crystal; space group; system; theory; remark; result; observed
ZnCN2; I-42d, no. 122; (110)-oriented surface; HSE06, as a correction to r2SCAN+rVV10; -; "ionisation energy by HSE06 7.49 eV; electron affinity by HSE06 2.55 eV"; -
CoSbTe; P213, no. 198; (100)-oriented surface; HSE06, as a correction to r2SCAN+rVV10; -; "ionisation energy by HSE06 5.15 eV; electron affinity by HSE06 4.31 eV"; -
stannite CuZn2InSe4; -; (110)-oriented surface; HSE06, as a correction to r2SCAN+rVV10; -; "ionisation energy by HSE06 5.81 eV; electron affinity by HSE06 at the most stable face 4.23 eV"; -
GdBiSe3; Pnma, no. 62; (101)-oriented surface, against: GaAs; HSE06, as a correction to r2SCAN+rVV10; -; "ionisation energy by HSE06 6.11 eV; electron affinity by HSE06 4.17 eV"; -
Na2TiP2; Ibam; (010) surface, atoms: as cut, against: CdTe; HSE06, as a correction to r2SCAN+rVV10; -; "ionisation energy by HSE06 3.33 eV; electron affinity by HSE06 2.43 eV"; -
Rb2Cd3SnP4; P-3m1, no. 164; (0001)-oriented surface; HSE06, as a correction to r2SCAN+rVV10; -; "ionisation energy by HSE06 1.66 eV; electron affinity by HSE06 0.68 eV"; -
CoP2; P21/c, no. 14; (100)-oriented surface; HSE06, as a correction to r2SCAN+rVV10; -; "ionisation energy by HSE06 5.37 eV; electron affinity by HSE06 4.60 eV"; -
SiSe2; P42/nmc, no. 137; (001)-oriented surface; HSE06, as a correction to r2SCAN+rVV10; -; "ionisation energy by HSE06 5.37 eV; electron affinity by HSE06 3.56 eV"; -
NaNbO2F2; P21/c, no. 14; (100)-oriented surface; HSE06, as a correction to r2SCAN+rVV10; -; "ionisation energy by HSE06 8.25 eV; electron affinity by HSE06 3.19 eV"; -
ordered Ga0.5Al0.5P; P-4m2, no. 115; (100)-oriented surface; HSE06, as a correction to r2SCAN+rVV10; -; "ionisation energy by HSE06 5.96 eV; electron affinity by HSE06 at the most stable face 3.73 eV"; -
Cd2ZnS3; Imm2, no. 44; (100)-oriented surface; HSE06, as a correction to r2SCAN+rVV10; -; "ionisation energy by HSE06 6.64 eV; electron affinity by HSE06 4.24 eV"; -
ZnInGaO4; P21/m, no. 11; (010)-oriented surface; HSE06, as a correction to r2SCAN+rVV10; -; "ionisation energy by HSE06 6.55 eV; electron affinity by HSE06 3.63 eV"; -
Ag2InGaTe2Se2; C2; (110) surface; HSE06, as a correction to r2SCAN+rVV10; -; "ionisation energy by HSE06 5.66 eV; electron affinity by HSE06 at the most stable face 4.42 eV"; -
TmAgMo2O8; P2/c; (010) surface; HSE06, as a correction to r2SCAN; 4f levels left out; "ionisation energy by HSE06 8.22 eV; electron affinity by HSE06 5.44 eV"; -
Zn3BeTe4; P-43m, no. 215; (110)-oriented surface; HSE06, as a correction to r2SCAN+rVV10; -; "ionisation energy by HSE06 5.61 eV; electron affinity by HSE06 at the most stable face 2.85 eV"; -
Mg2CdTe3; Cc, no. 9; (010)-oriented surface; HSE06, as a correction to r2SCAN+rVV10; -; "ionisation energy by HSE06 6.19 eV; electron affinity by HSE06 3.32 eV"; -
ordered CdSe0.5S0.5; P3m1, no. 156; (11-20)-oriented surface; HSE06, as a correction to r2SCAN+rVV10; -; "ionisation energy by HSE06 6.25 eV; electron affinity by HSE06 at the most stable face 4.46 eV"; -
LiNbO3-type MnSnO3; -; (11-20)-oriented surface; HSE06, as a correction to r2SCAN+U+rVV10; a learned potential puts a cut that couldn't be used 0.30 J/m² lower; "ionisation energy by HSE06 6.66 eV; electron affinity by HSE06 at the most stable face 4.56 eV"; -
orthorhombic CdP2; -; (100)-oriented surface; HSE06, as a correction to r2SCAN+rVV10; -; "ionisation energy by HSE06 5.01 eV; electron affinity by HSE06 at the most stable face 2.89 eV"; -
CsYHgS3; Cmcm; (130) surface; HSE06, as a correction to r2SCAN+rVV10; -; "ionisation energy by HSE06 5.46 eV; electron affinity by HSE06 2.34 eV"; -
In2GeTe; I-42d, no. 122; (110)-oriented surface; HSE06, as a correction to r2SCAN+rVV10; -; "ionisation energy by HSE06 4.88 eV; electron affinity by HSE06 at the most stable face 4.22 eV"; -
SrSiF6; Fm-3m, no. 225; (100)-oriented surface; HSE06, as a correction to r2SCAN+rVV10; about 0.9 eV less on a face of like energy; "ionisation energy by HSE06 10.73 eV; electron affinity by HSE06 at the most stable face 1.37 eV"; -
LiHgAsO4; Pnma, no. 62; (100)-oriented surface, against: GaAs; HSE06, as a correction to r2SCAN+rVV10; -; "ionisation energy by HSE06 7.37 eV; electron affinity by HSE06 4.88 eV"; -
HgGa4Sb4Te; R3m, no. 160; (11-20)-oriented surface; HSE06, as a correction to r2SCAN+rVV10; -; "ionisation energy by HSE06 4.82 eV; electron affinity by HSE06 4.26 eV"; -
SrZn2P2; P-3m1, no. 164; (10-11)-oriented surface; HSE06, as a correction to r2SCAN+rVV10; -; "ionisation energy by HSE06 3.82 eV; electron affinity by HSE06 at the most stable face 2.37 eV"; SrZn2P2 (P-3m1): ionisation energy 5 eV (powder, photoelectron yield spectroscopy)
cubic spinel CdIn2O4; -; (100)-oriented surface; HSE06, as a correction to r2SCAN+rVV10; -; "ionisation energy by HSE06 6.91 eV; electron affinity by HSE06 at the most stable face 4.34 eV"; -
ordered MoTe1.5Se0.5; P3m1, no. 156; (0001)-oriented surface, against: water; HSE06, as a correction to r2SCAN+rVV10; edges about 0.4 eV higher on a face of like energy; "ionisation energy by HSE06 5.21 eV; electron affinity by HSE06 4.22 eV"; -
wurtzite-derived Zn2PN3; -; (100)-oriented surface; HSE06, as a correction to r2SCAN+rVV10; -; "ionisation energy by HSE06 5.92 eV; electron affinity by HSE06 at the most stable face 1.69 eV"; -
Dy2Te4SO14; P-1, no. 2; (001)-oriented surface; HSE06, as a correction to r2SCAN+rVV10; 4f levels left out; "ionisation energy by HSE06 8.25 eV; electron affinity by HSE06 3.35 eV"; -
beta-Zr2O(PO4)2; -; (100)-oriented surface; HSE06, as a correction to r2SCAN+rVV10; -; "ionisation energy by HSE06 8.98 eV; electron affinity by HSE06 at the most stable face 2.92 eV"; -
ordered Hg0.5Cd0.5O; C2/m, no. 12; (11-1)-oriented surface; HSE06, as a correction to r2SCAN+rVV10; -; "ionisation energy by HSE06 5.95 eV; electron affinity by HSE06 3.99 eV"; -
Mg3TeO6; R-3, no. 148; (11-20)-oriented surface; HSE06, as a correction to r2SCAN+rVV10; about 0.6 eV more on a face of like energy; "ionisation energy by HSE06 6.89 eV; electron affinity by HSE06 at the most stable face 1.66 eV"; -